DFT results

At the RPA@r²SCAN level, ZrTaV4 (F-43m) (1/1 SL) (remark: doubtful: it includes the strain energy of another functional's geometry) shows a formation energy of 0.00 eV/atom.
According to SevenNet-0 (machine-learned potential), LaYPt4Ga4 (P4mm) (1/1 SL) has a formation energy of -0.98 eV/atom.
According to WC, TaNbMn2Ni4 (P4/mmm) (1/1 SL) (remark: doubtful: it includes the strain energy of another functional's geometry) has a formation energy of -0.19 eV/atom.
According to r2SCAN meta-GGA, NbMo3 (P4/mmm) has a formation energy of -0.09 eV/atom.
According to TM, RbHTe (P21/m) has a formation energy of -0.56 eV/atom.
According to SevenNet-l3i5 (machine-learned potential), NbCrB3 (Amm2) (1/1 SL) has a formation energy of -0.53 eV/atom.
According to r2SCAN meta-GGA, TaTiRu2 (Pccm) (2 + 2 superlattice) has a formation energy of -0.28 eV/atom.
According to r2SCAN meta-GGA, MoPt2-type VPt2 has a formation energy of -0.60 eV/atom. Experiment gives it a formation enthalpy of -111.6 kJ/mol (direct synthesis calorimetry at 1473 K).